First-principles data

1. NiPd (Pm-3m): DFT-r2SCAN cell volume per atom 13.0 Å³/atom
2. intermetallic HfTiNi₂Sn₂ (Pmn2₁), +3% biaxial strain in the (100) plane: PET-MAD-S 1.6 (machine-learned potential) cell volume per atom 18.6 Å³/atom
3. CaGaN (calcium gallium nitride) (P4/nmm), -0.8% biaxial strain in the (001) plane: DFT-PBEsol cell volume per atom 15.4 Å³/atom [observed: unstrained CaGaN (P4/nmm): volume 16.05 Å³/atom (diffraction)]
4. Mg₂ZnO₃ (magnesium zinc oxide) (C2/m), C2/m order with 50% unlike pairs: DFT-PBEsol cell volume per atom 9.5 Å³/atom
5. ordered Cd₀.₆₂₅Hg₀.₃₇₅Te (Pm), +3% biaxial strain in the (010) plane: Stillinger-Weber (force field) cell volume per atom 35.0 Å³/atom
6. chromium(III) telluride (R3̄): MACE-MPA-0 (machine-learned potential) cell volume per atom 25.8 Å³/atom [observed: Cr2Te3 (P-31c): volume 24.27 Å³/atom (diffraction)]
7. ordered Cd₀.₇₅Zn₀.₂₅Se (P4̄3m): DFT (LDA) cell volume per atom 26.1 Å³/atom
8. GeTi3O8 (P312): DFT-r2SCAN (remark: doubtful) cell volume per atom 23.0 Å³/atom
9. ordered Ge₀.₅Si₀.₅O₂ (Cmmm): CHGNet 0.3.0 (machine-learned potential) cell volume per atom 8.9 Å³/atom
10. Ge₂Ga₂Se₅ (P3̄m1): optB88-vdW cell volume per atom 23.2 Å³/atom
11. W₂MoTaN₄ (tungsten molybdenum tantalum nitride) (P3m1), -3.6% uniaxial strain along [1-100]: DFT-PBE cell volume per atom 10.1 Å³/atom
12. HgCuBr₂ (mercury copper bromide) (P4̄m2): PBE+D3(BJ) cell volume per atom 25.8 Å³/atom
13. CaCo₂O₄ (calcium cobalt oxide) (Cmcm), -2.25% biaxial strain in the (001) plane: MACE-MPA-0 (machine-learned potential) cell volume per atom 10.3 Å³/atom
14. tellurium (Pm3̄m), started as Pm-3m: r2SCAN+D3(BJ) cell volume per atom 31.8 Å³/atom [observed: Te (P3121): volume 33.94 Å³/atom (diffraction)]
15. Li₇VO₆ (lithium vanadium oxide) (R3): DFT-PBEsol cell volume per atom 8.5 Å³/atom
16. MoSeTe (P6̄m2), +3.6% biaxial strain in the (0001) plane: rev-vdW-DF2 cell volume per atom 24.0 Å³/atom
17. cubic perovskite barium titanate: PET-MAD-S 1.6 (machine-learned potential) cell volume per atom 12.7 Å³/atom [observed: volume 12.86 Å³/atom (diffraction)]
18. WTi₃Si₄ (tungsten titanium silicide) (Pmm2), -0.5% biaxial strain in the (010) plane: PET-OMAD-S (machine-learned potential) cell volume per atom 14.4 Å³/atom
19. Tl3AsSe3 (R3m): DFT-r2SCAN cell volume per atom 30.1 Å³/atom [observed: volume 28.50 Å³/atom (diffraction)]
20. tetragonal Ba122, +1% uniaxial strain along [110]: DFT-PBE (remark: doubtful) cell volume per atom 19.8 Å³/atom [observed: unstrained BaFe2As2 (I4/mmm): volume 20.43 Å³/atom (293 K, diffraction)]
21. silica (P6₂22), -2% biaxial strain in the (11-20) plane: DFT-PBE cell volume per atom 13.9 Å³/atom [observed: unstrained SiO2 (P6222): volume 13.23 Å³/atom (diffraction)]
22. PbSrNb2O6 (P4/mmm): DFT-PBE cell volume per atom 13.4 Å³/atom
23. intermetallic Ti₃Ag (Pm3̄n): WC cell volume per atom 16.4 Å³/atom [observed: Ti3Ag (P4/mmm): volume 17.31 Å³/atom (diffraction)]
24. tungsten (Im3̄m): DFT-PBEsol cell volume per atom 15.7 Å³/atom [observed: volume 15.85 Å³/atom (298 K, diffraction)]